{"compound": "orthorhombic CsAg2F3 (cesium silver fluoride)", "space_group": "Immm", "method": "hybrid DFT (HSE06)", "lowest optical phonon frequency at Γ (imaginary shown as negative) [cm⁻¹]": 39.49}
{"compound": "Au3InBi2", "space_group": "I4/mmm", "method": "DFT (r2SCAN)", "lowest optical phonon frequency at Γ (imaginary shown as negative) [cm⁻¹]": 16.09}
{"compound": "rhombohedral CoPt3 intermetallic", "space_group": "R-3m", "experiment": "CoPt3 (Pm-3m): volume = 14.06 Å³/atom (diffraction)", "method": "DFT (r2SCAN)", "volume per atom [Å3/atom]": 14.4}
{"compound": "MnCo2S4", "space_group": "P-1", "method": "DFT (r2SCAN)", "remark": "not the ground state; doubtful: it relaxed to a cell whose proportions differ from the given one's by over 8%", "largest normal-mode wavenumber at the simulation cell's Brillouin-zone center [cm⁻¹]": 380.3, "maximum atom-resolved spin moment [μ_B]": 4.199}
{"compound": "Sc2InGaN4", "space_group": "R3m", "method": "DFT (r2SCAN)", "calculated smallest direct gap [eV]": 1.844}
{"compound": "rhombohedral CuNO3", "space_group": "R-3c", "method": "PBEsol+U", "G_VRH [GPa]": 17.57, "Hill-averaged Young's modulus [GPa]": 48.20, "c11 [GPa]": 106.9, "c12 [GPa]": 64.38, "c13 [GPa]": 43.44}
{"compound": "hexagonal BaPdP (barium palladium phosphide)", "space_group": "P63/mmc", "system": "lattice fixed to that of BaCuP", "method": "DFT (r2SCAN)", "near-Fermi-level density of states (DOS, window half-width ≈ 0.2 eV) [states/eV per atom]": 0.624, "Drude plasma energy ħω_p averaged over directions [eV]": 4.539, "basal-plane Drude plasma energy ħω_p [eV]": 5.477, "c-axis Drude plasma frequency [eV]": 1.347, "(ρλ)_avg over directions [10⁻¹⁶ Ω m²]": 16.28, "in-plane ρλ product [10⁻¹⁶ Ω m²]": 11.55}
{"compound": "beta-cristobalite-type GeO2", "space_group": "I-42d", "system": "ε_[001] = -1.2%, uniaxial", "experiment": "unstrained GeO2 (P42/mnm): volume = 9.23 Å³/atom (diffraction)", "method": "r2SCAN-L", "volume per atom [Å3/atom]": 15.9}